First-principles data

* CsPd₂Se₂ [R-3m]: HSEsol theoretical minimum direct energy gap 1.72 eV, mass density 5.99 g/cm3, formation energy ΔE_cp relative to the most competing phases 39 meV/atom
* copper iron selenide [Pna2₁]: r2SCAN ΔE_f -0.36 eV/atom
* K₂Mo₅O₁₅ [C2/m]: r2SCAN+rVV10 mass density 4.39 g/cm3, formation energy ΔE_cp relative to the most competing phases 19 meV/atom, cohesion energy 5.59 eV/atom, density of states at the Fermi energy 0.05 per eV per atom
* TiBe₂H₂ [P6/mmm]: PBE total magnetic moment per atom 0.00 μB/atom
* LaAuCd [P-62m]: PBE theoretical band-gap energy 0.00 eV
* Rb₂TcI₆ [Fm-3m]: r2SCAN ΔE_f -0.95 eV/atom
* CrZrOF₅ [Cmcm]: PBE total magnetic moment per atom 0.00 μB/atom
* ReCoP [Pnma]: r2SCAN+rVV10 total magnetic moment per atom 0.32 μB/atom
* LiMnFe₂O₄ [P-1], transition: Curie: PBE+U linear response linear-response Curie–Weiss temperature Θ_CW -282 K, magnon bandwidth from linear-response theory 39 meV, spin-wave stiffness D from linear response 166 meV Å²
* FeVMoO₇ [R3]: r2SCAN+U ΔE_f -1.99 eV/atom
* SrAgSF [P4/nmm]: HSE06 theoretical band-gap energy 2.28 eV
* CsRuSiO₅ [P4/nmm]: r2SCAN total magnetic moment per atom 0.00 μB/atom
* rhombohedral chromium tribromide, double counting: following, kelvin: 600: PBEsol+DMFT at 600 K, paramagnetic paramagnetic DFT+DMFT gap 1.6 eV, largest screened local moment along one axis from paramagnetic DMFT 3.1 Bohr magnetons, largest DMFT instantaneous local moment m_inst along the spin quantisation axis 3.31 Bohr magnetons [measured: CrBr3 (R-3): optical gap = 1.68 eV (4.2 K, optical absorption)]
* Fe2O3 [I-4m2]: PBE site magnetic moment (max.) 3.02 Bohr magnetons, magnetic polarization J 0.00 T, energetic preference for ferromagnetism over the lowest-lying alternative ordering -472 meV per magnetic atom [measured: Fe2O3 (maghemite): saturation magnetisation = 0.52 T; Fe2O3 (α, corundum, R-3c): ordered moment = 5 μB (for Fe, approximate, neutron diffraction)]
* LuRh₃In₂ [P6/mmm]: r2SCAN ΔE_f -0.41 eV/atom
* B2 cobalt aluminide [Pm-3m]: r2SCAN bulk modulus K 181 GPa [measured: bulk modulus = 162 GPa (CsCl type)]
* LaTcO₃ [Pnma]: r2SCAN site magnetic moment (max.) 1.12 Bohr magnetons, magnetic polarization J 0.00 T, energetic preference for ferromagnetism over the lowest-lying alternative ordering -33 meV per magnetic atom
* rutile VO2 [P42/mnm]: r2SCAN+U mass density 4.67 g/cm3, formation energy ΔE_cp relative to the most competing phases -16 meV/atom [measured: density = 4.65 g/cm³ (C4 (rutile type))]
* antifluorite diberyllium boride: r2SCAN bulk modulus K 148 GPa [measured: bulk modulus = 126 GPa (ceramic, ultrasonic velocity)]
* SrMgAg₂ [Fm-3m]: PBE atomic volume 24.9 Å3/atom
* Li₅MnN₄ [P-42m]: r2SCAN atomic volume 9.3 Å3/atom
* RbMnH₃ [Pm-3m]: r2SCAN+rVV10 ΔE_f -0.15 eV/atom
* Cs2O [Pbcn]: r2SCAN+rVV10 mass density 5.12 g/cm3, formation energy ΔE_cp relative to the most competing phases 52 meV/atom, cohesion energy 2.61 eV/atom [measured: Cs2O (R-3m): cohesive energy = 2.5 eV per atom; Cs2O (hexagonal, R-3m): density = 4.65 g/cm³ (298 K)]
* CoScTe [Pnma]: r2SCAN bulk modulus K 98 GPa